Simulation summary

formula & space group & system & functional & remark & result & measured \\
\hline
orthorhombic Br1 La1 Se1 & Pnma & - & PBE & - & calculated widest gap near the Fermi level 1.594 eV; calculated gap between filled and empty levels 1.594 eV & - \\
orthorhombic Mo1 S8 W3 & Pmm2 & - & PBE0 & - & calculated widest gap near the Fermi level 2.021 eV; calculated gap between filled and empty levels 2.021 eV & Mo0.25W0.75S2 (alloy, P63/mmc): optical gap = 1.9 eV (1 layer, reflectance contrast at room temperature) \\
Ga4 In2 S5 Se1 & - & two-dimensional structure & HSE03 & - & calculated widest gap near the Fermi level 2.359 eV; calculated gap between filled and empty levels 2.359 eV & - \\
FeSi-type RuSi & P2₁3 & manganese at the ruthenium position, 1 in 16 & PBE & - & calculated widest gap near the Fermi level 0.228 eV; calculated gap between filled and empty levels 0.000 eV & undoped RuSi (P213): band gap = 0.31 eV (activated resistivity) \\
tetragonal YPO₄ & - & arsenic at the phosphorus position, 1 in 6 & SCAN & - & calculated widest gap near the Fermi level 5.319 eV; calculated gap between filled and empty levels 5.319 eV & undoped YPO4 (I41/amd): optical gap = 8.55 eV (powder, 7 K, exciton peak in VUV luminescence excitation spectrum) \\
monoclinic Ge1 Si7 & Pm & boron at the silicon position (site 1 of 7), 1 in 28 & LAK & - & calculated widest gap near the Fermi level 0.785 eV; calculated gap between filled and empty levels 0.000 eV & - \\
orthorhombic Ge1 Si5 & Cmc2₁ & - & LDA & - & calculated widest gap near the Fermi level 0.429 eV; calculated gap between filled and empty levels 0.429 eV & - \\
hexagonal Al1 Se1 & P-6m2 & - & r²SCAN+rVV10 & - & calculated widest gap near the Fermi level 1.498 eV; calculated gap between filled and empty levels 1.498 eV & - \\
Mn2SSe & R-3m & - & PBE & - & calculated widest gap near the Fermi level 0.529 eV; calculated gap between filled and empty levels 0.529 eV & - \\
tetragonal Al1 B1 N2 & P-4m2 & lead at the aluminum position, 1 in 8 & PBE & - & calculated widest gap near the Fermi level 2.379 eV; calculated gap between filled and empty levels 0.207 eV & - \\
trigonal Rb2 S1 Te1 & P3 & bismuth at the tellurium position (site 3 of 3), 1 in 9 & HSEsol & doubtful & calculated widest gap near the Fermi level 0.811 eV & - \\
beta-SiC & - & neutral carbon vacancy, 54-atom cell & PBE+D2 & doubtful & calculated widest gap near the Fermi level 1.455 eV & undoped SiC (3C, F-43m): band gap = 2.2 eV (bulk) \\
smithsonite (ZnCO3) & R-3c & - & PBE & - & calculated widest gap near the Fermi level 3.729 eV; calculated gap between filled and empty levels 3.729 eV & - \\
Ga3 Se1 Te2 & - & antimony at the tellurium position (site 4 of 4) in a sheet, 1 in 12 & LDA & - & calculated widest gap near the Fermi level 1.383 eV; calculated gap between filled and empty levels 0.000 eV & - \\
β-Ge₃N₄ & P6₃/m & - & PBEsol & - & calculated widest gap near the Fermi level 1.707 eV; calculated gap between filled and empty levels 1.707 eV & - \\
tetragonal O2 Sc2 Se1 & I4/mmm & iodine at the selenium position, 1 in 5 & PBEsol & - & calculated widest gap near the Fermi level 1.260 eV; calculated gap between filled and empty levels 0.000 eV & - \\